When SnGe4Se2Te3 in #8 is calculated with PET-MAD-S 1.6 (machine-learned potential), the Hill shear modulus is 20.07 GPa, the Hill-averaged Young's modulus is 48.71 GPa, the Poisson's ratio (Hill) is 0.213, the longitudinal acoustic velocity (polycrystalline average) is 3.092 km/s, the vt (polycrystal) is 1.866 km/s and the ΘD (elastic) is 203.8 K.
We ran HSE06 on half-Heusler TiIrSb in F-43m and found that its single-crystal elastic constant C44 is 81.87 GPa, its Poisson's ratio (Hill) is 0.306, its longitudinal acoustic velocity (polycrystalline average) is 5.113 km/s, its vt (polycrystal) is 2.706 km/s and its ΘD (elastic) is 337.6 K.
When La2CuAl in Pmm2 is calculated with PBEsol, the lowest optical-branch frequency at the BZ center (negative for an imaginary mode) is 62.45 cm⁻¹.
When Ba2PbF6 in #71 is calculated with LDA (VWN), the mh* (harmonic average over directions) is 3.160 m_e.
When Tl4InBr3I2 in #12 is calculated with PBEsol (remark: doubtful), the mh* (harmonic average over directions) is 0.428 m_e.
We ran HISS on Mg2IrCu3 in #166 and found that its DOS within ~0.4 eV of EF is 0.290 states/eV per atom.
We ran PBEsol on CdSc2S4 in P-42m (on the lattice of CdAl2S4) (remark: without LO-TO splitting) and found that its highest Γ-point phonon frequency is 405 cm⁻¹.
When NaCl-type sodium hydride is calculated with PBEsol, the formation energy is -0.22 eV/atom. In the lab, it shows a formation enthalpy of -56.44 kJ/mol (298 K).
We ran PBEsol on Rb2NaLiSe2 in #115 and found that its K0 is 23 GPa.
When LaBrI2 in #63 is calculated with optB88-vdW, the formation energy is -2.15 eV/atom.
We ran PBEsol on titanium diselenide in #61 and found that its volume is 19.4 Å^3/atom. As measured, TiSe2 (P-3m1) has a volume of 21.60 Å³/atom (diffraction).
We ran PBEsol on Pb6SSe4Te in #156 and found that its K0 is 53 GPa.
When ZrRuFeSn in F-43m (+2.4% uniaxial strain along [110]) is calculated with LDA, the volume is 15.5 Å^3/atom.
When SnSi3 in #115 (0.5 GPa) is calculated with PBEsol (remark: without LO-TO splitting), the highest Γ-point phonon frequency is 459 cm⁻¹.
When InZrF5 in #44 is calculated with PBEsol, the Hill shear modulus is 8.73 GPa, the Hill-averaged Young's modulus is 23.31 GPa, the Poisson's ratio (Hill) is 0.336, the longitudinal acoustic velocity (polycrystalline average) is 3.244 km/s and the vt (polycrystal) is 1.613 km/s.
We ran GW (G0W0@HSE06) on RbScO2 in #122 (lattice parameters set to RbAlO2 values) and found that its calculated VBM–CBM gap is 6.62 eV.
When CaCu2 in #74 is calculated with r2SCAN, the resistivity ρ at 300 K is 9.0 μΩ-cm.
When Na6OPo2 in #164 is calculated with HSE06, the calculated VBM–CBM gap is 1.40 eV.
When B2NP in #122 is calculated with SevenNet-l3i5 (machine-learned potential), the volume is 8.5 Å^3/atom.
We ran HSE06 on TiCoCuIn in #216 (remark: without LO-TO splitting) and found that its highest Γ-point phonon frequency is 230 cm⁻¹.
We ran r2SCAN on La4Se5S in #6 and found that its lowest optical-branch frequency at the BZ center (negative for an imaginary mode) is 55.00 cm⁻¹.
When aluminum monotelluride in #160 is calculated with r2SCAN+D3(BJ), the volume is 31.2 Å^3/atom.
We ran r2SCAN+D3(BJ) on VF5 in P4/n (at 1.5 GPa) and found that its lowest optical-branch frequency at the BZ center (negative for an imaginary mode) is 81.31 cm⁻¹.
We ran EAM (force field) on ZrNiAuAl in #164 (remark: without LO-TO splitting) and found that its highest Γ-point phonon frequency is 264 cm⁻¹.
We ran HSE06 on CeCuOS in #129 (remark: doubtful) and found that its calculated VBM–CBM gap is 2.21 eV.
When AuGaS2 in #121 is calculated with r2SCAN, the average high-frequency dielectric constant is 6.100, the mean long-wavelength refractive index is 2.470 and the refractive index difference ne − no is -0.094.
When wurtzite GaAs in P63mc (-0.5% biaxial strain in the (11-20) plane) is calculated with SCAN0, the calculated VBM–CBM gap is 2.13 eV. As measured, unstrained GaAs (F-43m) has a band gap of 1.42 eV (300 K, bulk).
We ran r2SCAN on HfSnO4 in #65 and found that its d_max from O to its first coordination shell is 2.081 Å.
We ran HISS on Lu2Pt2Ga in #12 and found that its volume is 19.8 Å^3/atom.
We ran DSH on LiNO3 in R32 and found that its calculated VBM–CBM gap is 7.96 eV.
We ran LDA on Sn3CdSSe3 in #160 (remark: doubtful: it includes the strain energy of another functional's geometry) and found that its formation energy is -0.43 eV/atom.
When Mg2NbPd3 in #123 is calculated with HSE06 (remark: without LO-TO splitting), the highest Γ-point phonon frequency is 294 cm⁻¹.